Calculated properties

Compound	Space group	Case	Method	Remark	Result	experiment
YIn2AlN4	I4/mmm	-	DFT-PBE	-	density 6.658 g/cm³; mean distance to the nearest neighbour 2.162 Å; lattice constant a 4.732 Å; lattice constant c 8.946 Å; mean distance from the Al site to its 2 nearest neighbours 1.995 Å	-
Sc2PbZrO6	Pmn2_1	+3% uniaxial strain along [100]	DFT-PBE	-	hole mass (harmonic mean over directions) 2.215 m_e; energy relative to the unstrained cell 4.882 meV/atom; uniaxial stress, positive in tension 4.197 GPa	-
Cd2PtZn	P4/mmm	-3.6% biaxial strain in the (001) plane, other dimensions held	DFT-PBEsol	doubtful	energy relative to the unstrained cell 37.23 meV/atom	-
Ti2NbCN2	Imm2	-	DFT-PBEsol	-	formation energy -1.5 eV per atom	-
Cs2AuPCl6	P4/mmm	-	DFT (LDA)	doubtful: the k-mesh, or the interpolation on it, may be too coarse	density of states at the Fermi level 0.141 states/eV per atom	-
cubic CsPbBr3	Pm-3m	+5.4% shear strain between [110] and [001]	GW (G0W0@PBE)	-	theoretical band gap 2.4 eV	-
ZrW3Si4	Pmm2	-	DFT-PBE	-	density of states within about 0.2 eV of the Fermi level 0.422 states/eV per atom	-
ordered NiSi0.25Ge0.75	P2_1/m	+0.8% biaxial strain in the (010) plane	DFT (LDA)	-	density of states within about 0.4 eV of the Fermi level 0.290 states/eV per atom; energy relative to the unstrained cell 0.959 meV/atom; mean in-plane stress, positive in tension 1.171 GPa	-
ordered In0.5Ga0.5P	Pmn2_1	+3% shear strain between [001] and [100]	PET-OMAD-S+D3(BJ) (machine-learned potential)	-	energy relative to the unstrained cell 1.898 meV/atom; shear stress 0.903 GPa	-
rutile ZnF2	-	-	DFT (LDA)	-	mean electron effective mass 0.43 electron masses	-
AuIn	Cmmm	at 6 GPa	PBE+D3(BJ)	-	theoretical band gap 0.0 eV	AuIn (phase not stated) at ambient pressure: band gap 0 eV (a metal, no gap)
Te	C2/m	-	PET-OMat-S (machine-learned potential)	doubtful: it relaxed to a cell whose proportions differ from the given one's by over 8%	volume 34 Å³ per atom	Te (P3121): volume 34.00 Å³/atom (diffraction)
Na2H2AsI	Pm	-	MACE-MPA-0 (machine-learned potential)	doubtful: it relaxed to a cell whose proportions differ from the given one's by over 8%	lowest optical phonon at the zone centre (negative if imaginary) -1496 cm⁻¹	-
Sb2Se2Te	-	two-dimensional structure, +1.5% uniaxial strain in its plane, at right angles to a shortest lattice vector	HSE06@PBE	-	theoretical smallest direct gap 1.449 eV	-
berlinite AlPO4	P3_121	-	DFT-PBE	-	formation energy -2.6 eV per atom	formation enthalpy -1734 kJ/mol (hexagonal, 298.15 K)
Ti2S3Se	-	sheet	DFT-PBEsol	doubtful	density of states within about 0.2 eV of the Fermi level 0.186 states/eV per atom	-